{"formula": "Hf₂ReAl(100) slab", "sg": "No. 225", "xc": "r2SCAN+rVV10", "γ_surf [J m-2]": 2.7}
{"formula": "ThI2F2", "sg": "R-3m", "xc": "hybrid DFT (HSE06)", "theoretical direct gap Eg^dir [eV]": 3.68}
{"formula": "BaY₂BeO₅(001) slab", "sg": "No. 140", "xc": "DFT (r2SCAN)", "γ_surf [J m-2]": 1.0}
{"formula": "CsCl-type LaMg(100) slab", "xc": "DFT (PBE)", "γ_surf [J m-2]": 0.8}
{"formula": "Sr3Sc2O5Br2", "sg": "I4/mmm", "xc": "DD-r2SCANH with spin-orbit coupling", "DD-r2SCANH minimum direct gap minus fundamental gap [eV]": 0.16}
{"formula": "cubic perovskite CsCaH₃", "xc": "DFT (r2SCAN)", "net magnetization [μ_B/atom]": 0.0}
{"formula": "La₃Ti₂N₆", "sg": "No. 139", "xc": "DFT (r2SCAN)", "ΔEf [eV per atom]": -1.6}
{"formula": "ThRh₂Ge₂(103) slab", "sg": "No. 139", "xc": "DFT (r2SCAN)", "r2SCAN energy change on adsorption of H₂ without dissociation [eV]": -0.16}
{"formula": "CuAlCl₄", "sg": "No. 82", "experiment": "CuAlCl4 (P-42c): optical gap 4.3 eV (powder, diffuse reflectance edge)", "xc": "hybrid DFT (HSE06)", "theoretical direct gap Eg^dir [eV]": 4.76}
{"formula": "SmAgSe₂", "sg": "No. 113", "xc": "r2SCAN+rVV10", "remark": "4f levels left out", "theoretical band gap [eV]": 1.3}
{"formula": "Hg₃O₂F₂", "sg": "No. 199", "xc": "r2SCAN+rVV10", "ΔEf [eV per atom]": -0.9}
{"formula": "SnS, doped with 10^18.4 cm⁻³ Na, grown at 375 °C with anion share 1", "xc": "VASP (PBEsol)", "decimal logarithm of the hole number density per cubic centimetre": 19.30, "common logarithm of the solubility per cubic centimeter": 20.26, "dopant chemical potential relative to saturation [eV]": -0.414}
{"formula": "LaRhSb", "sg": "No. 62", "xc": "r2SCAN+rVV10", "net magnetization [μ_B/atom]": 0.0}
{"formula": "WSi(101) slab", "sg": "No. 129", "xc": "DFT (PBE)", "γ_surf [J m-2]": 2.5}
{"formula": "RbKSi₂H₆", "sg": "No. 166", "xc": "hybrid DFT (HSE06)", "theoretical band gap [eV]": 3.3}
{"formula": "K₇CuSc₈Cl₁₆F₁₆(201) slab", "sg": "No. 42", "xc": "DFT (r2SCAN)", "γ_surf [J m-2]": 0.4}
{"formula": "Li₃GaGeO₅", "sg": "No. 12", "xc": "DFT (r2SCAN)", "density [g/cm3]": 4.72, "energy relative to competing phases [meV atom⁻¹]": 36, "cohesion energy [eV per atom]": 4.70}
{"formula": "CaNi₄Zn₂", "sg": "No. 136", "xc": "DFT (PBE)", "density [g/cm3]": 6.68, "energy relative to competing phases [meV atom⁻¹]": 41, "cohesion energy [eV per atom]": 3.50, "total DOS at the Fermi energy [per eV per atom]": 0.64}
{"formula": "B2 TlCl", "experiment": "band gap 3.25 eV (CsCl structure, 4.2 K, indirect, X6+ to R6-)", "xc": "hybrid DFT (HSE06)", "theoretical band gap [eV]": 2.7}
{"formula": "Heusler Ni₂MnAl", "xc": "DFT (r2SCAN)", "density [g/cm3]": 6.91, "energy relative to competing phases [meV atom⁻¹]": -14, "cohesion energy [eV per atom]": 4.53, "total DOS at the Fermi energy [per eV per atom]": 0.77}
{"formula": "BaIr₂P₂", "sg": "No. 139", "xc": "DFT (PBE)", "ΔEf [eV per atom]": -0.9}
{"formula": "Ge: germanium with 2 C and 1 P added, and 4 Ge removed, in charge state +1, structure 8beb83", "xc": "DFT (r2SCAN)", "total energy change from the initial state [eV]": -0.35}
{"formula": "TiGeAs(111) slab", "sg": "No. 129", "xc": "DFT (r2SCAN)", "γ_surf [J m-2]": 1.1}
{"formula": "Rh(111) with a surface layer of Cu₃Pd (T = 90 °C, strain = +2%)", "xc": "RPBE", "minimum energy change for swapping with a second-layer atom [eV]": 0.63, "energy of CO adsorption [eV]": -1.18}